Computed values

AlB2-type ScB2 [P6/mmm] was studied in GGA-PBEsol, where its bulk modulus B equals 201 GPa. Measurements on it find a bulk modulus of 196 GPa (powder, high-pressure X-ray diffraction).
B3 ZnO (under 1.5 GPa) was studied in PET-OMAD-S (machine-learned potential), where its bulk modulus B equals 150 GPa. As measured, ZnO (wurtzite, P63mc) at ambient pressure has a bulk modulus of 139.4 GPa.
D022 TaNi3 [I4/mmm] was studied in PET-OMAD-S (machine-learned potential), where its bulk modulus B equals 225 GPa.
Within GGA-PBEsol, CaPbTe2 [P4/mmm] is found to have a bulk modulus B of 43 GPa.
Within PET-OMAD-S (machine-learned potential), chalcopyrite GaLiTe2 (under 2 GPa) is found to have a bulk modulus B of 38 GPa.
MoNb [Pm-3m] was studied in GGA-PBEsol, where its bulk modulus B equals 233 GPa.
zinc-blende GaP [F-43m] was studied in GGA-PBEsol, where its bulk modulus B equals 85 GPa. In experiments on it, the bulk modulus is 87.4 GPa (zincblende, EXAFS).
half-Heusler TiCoSb [F-43m] was studied in PET-OMAD-S (machine-learned potential), where its bulk modulus B equals 151 GPa.
hexagonal close-packed Y was studied in GGA-PBEsol, where its bulk modulus B equals 43 GPa. In the lab, it shows a bulk modulus of 41.2 GPa (298 K).
Within EAM (force field), AlCu2Pt [P-3m1] is found to have a bulk modulus B of 93 GPa.
antifluorite Mg2Ge was studied in GGA-PBEsol, where its bulk modulus B equals 53 GPa. Experiment gives Mg2Ge (Fm-3m) a bulk modulus of 54.6 GPa (Voigt average from measured stiffnesses).
AlCuRu2 [I-4m2] was studied in SevenNet-l3i5 (machine-learned potential), where its bulk modulus B equals 207 GPa.
Within LDA, ordered AlSb0.25As0.75 [P-43m] is found to have a bulk modulus B of 70 GPa.
Within PET-OMAD-S (machine-learned potential), ordered Al0.75Ga0.25P [P-43m] is found to have a bulk modulus B of 82 GPa.
Within GGA-PBEsol, Li2NaSb [Fm-3m] is found to have a bulk modulus B of 31 GPa.
ordered Cs0.25Na0.75I [Pm-3m] was studied in GGA-PBEsol, where its bulk modulus B equals 14 GPa.
Within SevenNet-0 (machine-learned potential), Ag2InAu [P4/mmm] is found to have a bulk modulus B of 90 GPa.
Within PET-OMAD-S (machine-learned potential), In2S3 [R-3c] is found to have a bulk modulus B of 77 GPa. Experiment gives In2S3 (I41/amd) a bulk modulus of 57 GPa (powder, 300 K, synchrotron X-ray diffraction in a diamond anvil cell).
Within GGA-PBEsol, ZnSiN2 [R-3m] (+1.6% biaxial strain parallel to (0001)) is found to have a bulk modulus B of 226 GPa.
rock salt CdO (under 4 GPa) was studied in GGA-PBEsol, where its bulk modulus B equals 166 GPa. Experimentally, CdO (monteponite, Fm-3m) at ambient pressure has a bulk modulus of 148 GPa (298 K, isothermal, K' fixed at 4).
CuRhCoMo [I-4m2] was studied in PET-OMat-S (machine-learned potential), where its bulk modulus B equals 221 GPa.
AlBAs2 [P-4m2] was studied in GGA-PBE, where its bulk modulus B equals 89 GPa.
zinc blende HgS was studied in GGA-PBEsol, where its bulk modulus B equals 60 GPa. Measurements on HgS (α (cinnabar), P3121) find a bulk modulus of 19.4 GPa (298 K).
Within GGA-PBEsol, delafossite CuGaO2 [R-3m] is found to have a bulk modulus B of 167 GPa. As measured, it has a bulk modulus of 202 GPa (delafossite, powder).